* ordered Rb0.5Li0.5I (space group #123): PBEsol (remark: doubtful: the cell and its end members may not have kept one structure) alloy formation enthalpy from the Fm-3m parent compounds RbI and LiI 157.9 meV atom⁻¹
* AlBAs2 (space group #115): PBEsol (remark: doubtful: the cell and its end members may not have kept one structure) alloy formation enthalpy from the F-43m parent compounds AlAs and BAs 218.8 meV atom⁻¹
* cubic boron nitride, -3% (001) biaxial strain: PBE+D3(BJ) volume per atom 5.6 Å³/atom; vs expt.: unstrained BN (F-43m): volume = 5.91 Å³/atom (diffraction)
* Nb (space group Im-3m), -3% uniaxial strain along [110]: PBE calculated VBM–CBM gap 0.00 eV; vs expt.: unstrained Nb (Im-3m): band gap = 0 eV (a metal, no gap)
* calcite calcium carbonate: r²SCAN volume per atom 12.3 Å³/atom; vs expt.: volume = 12.27 Å³/atom (diffraction)
* zinc-blende indium(III) phosphide, pressure: 6 GPa: RPBE calculated VBM–CBM gap 1.27 eV; vs expt.: InP (F-43m) at ambient pressure: band gap = 1.35 eV (300 K)
* δ′-niobium mononitride: PET-OMAD-S (machine-learned potential) isotropic shear modulus μ (Hill approximation) 171.6 GPa, VRH-averaged elastic modulus E 430.9 GPa, elastic constant C11 504.8 GPa, elastic constant C12 194.7 GPa, elastic constant C13 178.5 GPa, elastic constant C33 534.9 GPa; vs expt.: NbN (hexagonal epsilon, P63/mmc): shear modulus = 201 GPa (ceramic, 300 K, ultrasonic measurements); NbN (phase not stated): Young's modulus = 493 GPa
* hexagonal Na3Sb (space group P63/mmc): mBJ electron band mass 0.19 m₀